DFT results

- Zr2NiZn (P4/mmm): AM05 density of states within about 0.2 eV of the Fermi level 1.020 states/eV per atom, mean Fermi velocity 2.687 10⁵ m/s
- Sr2Ca2Bi2S (I4/mmm): LDA volume 31.8 Å³/atom
- MgCd2F6 (P-31m): PET-MAD-S 1.6+D3(BJ) (machine-learned potential) lowest optical phonon at the zone centre (negative if imaginary) -51.19 cm⁻¹
- Sr3CaSe8 (P2), +2.4% uniaxial strain along [001], other dimensions held: r2SCAN (remark: without LO-TO splitting) highest zone-center phonon frequency 248 cm-1
- K3RbMgAs2 (R3m): PBEsol lowest optical phonon at the zone centre (negative if imaginary) 36.47 cm⁻¹
- alpha-Pt2Si, +1.2% (100) biaxial strain: BLYP density of states within about 0.2 eV of the Fermi level 0.254 states/eV per atom, mean Fermi velocity 10.74 10⁵ m/s, energy relative to the unstrained cell 1.714 meV/atom, mean in-plane stress, positive in tension 1.252 GPa
- CdGa2O4 (P-42m): PBEsol lowest optical phonon at the zone centre (negative if imaginary) 85.39 cm⁻¹, mean electronic relative permittivity 4.021, long-wavelength refractive index (mean over directions) 2.005
- tetragonal scheelite BiVO4: SG4 volume 12.6 Å³/atom; vs experimental value: BiVO4 (Pbcn): volume = 13.44 Å³/atom (diffraction)
- Mg4PdAl (I422): PBEsol lowest optical phonon at the zone centre (negative if imaginary) 114.8 cm⁻¹, resistivity from phonons at 300 K (in the basal plane) 7.647 μΩ cm, resistivity from phonons at 300 K (along c) 7.687 μΩ cm, electron-phonon coupling constant λ 0.235, electrons' mean free path at 300 K 18.34 nm
- SAt (P-1): r2SCAN+D3(BJ) lowest optical phonon at the zone centre (negative if imaginary) 49.05 cm⁻¹
- CaAg3B (P-6m2): MACE-MPA-0 (machine-learned potential) formation energy 0.26 eV/atom
- Ta5Co (P2/m): PET-OMat-S (machine-learned potential) volume 17.0 Å³/atom
- ordered CuIn0.5Al0.5S2 (I-42m): r2SCAN hole mass (harmonic mean over directions) 0.529 m_e
- TiPd5Si4 (P4/mmm), using the TiRu5Si4 cell parameters: HSE06 density of states within about 0.2 eV of the Fermi level 0.308 states/eV per atom, spin polarisation near the Fermi level -1.19 %, largest spin moment on one atom 0.768 μB
- TiHf2Ga (P4/mmm), using the TiNb2Ga cell parameters: r2SCAN density of states within about 0.2 eV of the Fermi level 1.001 states/eV per atom, Drude plasma energy (mean over directions) 3.911 eV, Drude plasma energy (in the basal plane) 4.006 eV, Drude plasma energy (along c) 3.713 eV, resistivity times mean free path, ρλ (mean over directions) 10.68 10⁻¹⁶ Ω m², resistivity times mean free path, ρλ (in the basal plane) 10.18 10⁻¹⁶ Ω m²
- Sb4GaNAs4 (I-4): PBEsol bulk modulus 48 GPa
- LuGa2AlO6 (R-3): r2SCAN lowest optical phonon at the zone centre (negative if imaginary) 92.30 cm⁻¹
- CaSrGaSi (Amm2): r2SCAN (remark: doubtful) mean Fermi velocity 4.075 10⁵ m/s
- NaScGeBr3Cl3 (P1): PET-MAD-S 1.6 (machine-learned potential) (remark: without LO-TO splitting) highest zone-center phonon frequency 287 cm-1
- Bi2OS2 (P4/nmm), +2% (001) biaxial strain: PET-MAD-S 1.6+D3(BJ) (machine-learned potential) volume 22.2 Å³/atom
- NbIr2Al (Fm-3m): vdW-DF3-opt1 (remark: without LO-TO splitting) highest zone-center phonon frequency 266 cm-1
- ordered Hf0.75Ti0.25O2 (P-43m): PBEsol bulk modulus 241 GPa
- YNi2Si2 (I4/mmm), +2% (110) biaxial strain: HSE06 lowest optical phonon at the zone centre (negative if imaginary) 119.0 cm⁻¹
- γ-Si3N4: HSE06 calculated smallest direct gap 4.827 eV; vs experimental value: band gap = 4.8 eV (cubic spinel, powder, soft X-ray absorption and emission spectroscopy)